Computed values

Cs2TlNiF6 in Fm-3m, at 15 gigapascals
functional: RPBE
DOS within ~0.2 eV of E_F: 0.195 states/eV per atom
electron spin polarization in an energy window around E_F: -62.44 %
maximum spin magnetic moment on a single atom: 1.353 Bohr magnetons

Ag6InSi in P4/mmm
functional: PBEsol
density: 9.702 g/cm^3
average distance from each atom to its closest neighbor: 2.834 Å
cell parameter a: 4.083 Å
length of lattice vector c: 8.111 Å
mean Si-site bond distance (CN = 12): 2.840 Å

PbBi2Se4, 2D sheet, +1% in-plane uniaxial strain perpendicular to the shortest lattice vector
functional: r2SCAN
strain-induced change in total energy: 0.541 meV/atom
uniaxial stress as force per unit width (positive for tension): 0.849 N/m

Hf2NbTi3C6 in C2/m, -3.6% biaxial strain in the (001) plane
functional: PBE
average volume per atom: 11 Å³ per atom

ordered Zr0.5Ti0.5Si2 in F222
functional: PET-OMat-S (machine-learned potential)
average volume per atom: 16 Å³ per atom

ordered Hf0.5Zr0.5O2 in P21/m, ε_[100] = +0.5%, uniaxial
functional: PBEsol
electron effective mass m*: 0.83 m0

Ge3N4 in P31c, -1.6% biaxial strain in the (0001) plane
functional: PBEsol
electron effective mass m*: 0.26 m0

MoCoSi in F-43m
functional: PBEsol
remark: doubtful
electron spin polarization in an energy window around E_F: 35.28 %

Zn2Sn2C3 in R3m
functional: optB88-vdW
average volume per atom: 15 Å³ per atom

zinc-blende aluminum nitride
functional: PBE+D3(BJ)
remark: doubtful: it includes the strain energy of another functional's geometry
total energy with respect to the P63/mmc structure: -71.67 meV/atom

SrBi2O4, 2D sheet, biaxially strained in plane by +0.75%
functional: HSE06@PBE
calculated energy gap: 4.1 eV

FeOsBi2I2 in P2/m
functional: PBEsol
average volume per atom: 24 Å³ per atom

Ge2SbAlSe5 in P3m1, (0001) biaxial strain, ε_∥ = +1.6%, ε_⊥ = 0
functional: HSE06@PBE
calculated energy gap: 0.8 eV

face-centered cubic elemental silver
functional: LDA
B_0: 139 GPa
experimental value: bulk modulus = 103.6 GPa

Sr3Ru2SnO9 in P4/mmm, biaxially strained by +1% in the (110) plane
functional: PBE
electron spin polarization in an energy window around E_F: -19.70 %
maximum spin magnetic moment on a single atom: 1.430 Bohr magnetons
strain-induced change in total energy: 2.099 meV/atom
average in-plane stress (σ_xx + σ_yy)/2 (tensile > 0): 2.778 GPa

ordered HgS0.5Se0.5 in P3m1, ε_[0001] = +1.5%, uniaxial
functional: PBE
strain-induced change in total energy: 1.174 meV/atom
applied uniaxial stress (σ > 0 for tension): 0.878 GPa

MgS2 in R-3m
functional: r2SCAN+D4
average volume per atom: 20 Å³ per atom

titania in P3121
functional: MACE-MPA-0+D3(BJ) (machine-learned potential)
average volume per atom: 19 Å³ per atom
experimental value: TiO2 (P42/mnm): volume = 10.41 Å³/atom (diffraction)

AgLi7O4 in R-3m
functional: PBE
cell parameter a: 6.015 Å
length of lattice vector c: 14.78 Å
density: 2.371 g/cm^3
average distance from each atom to its closest neighbor: 1.832 Å

RuCo2NiSi8 in P2/m, (001) biaxial strain, ε_∥ = +1%, ε_⊥ = 0
functional: PBEsol
average distance from each atom to its closest neighbor: 2.321 Å
smallest first-neighbour distance of cobalt: 2.278 Å
d_max from Co to its first coordination shell: 2.350 Å

Bi3SbS6 in R3m
functional: r2SCAN
hole effective mass (harmonic mean over directions): 0.349 m0

ordered SnS0.5Te0.25Se0.25 in Pm
functional: LDA
calculated direct band gap: 0.626 eV

disodium oxide in Pnma, ε_[100] = +1%, uniaxial
functional: r2SCAN
electron effective mass m*: 0.35 m0

yttrium tantalate in Pmn21
functional: PBEsol
remark: without LO-TO splitting
ω_max(Γ): 953 cm^-1
experimental value: YTaO4 (C2/c): highest zone-centre phonon = 825 cm⁻¹ (powder, Raman at room temperature)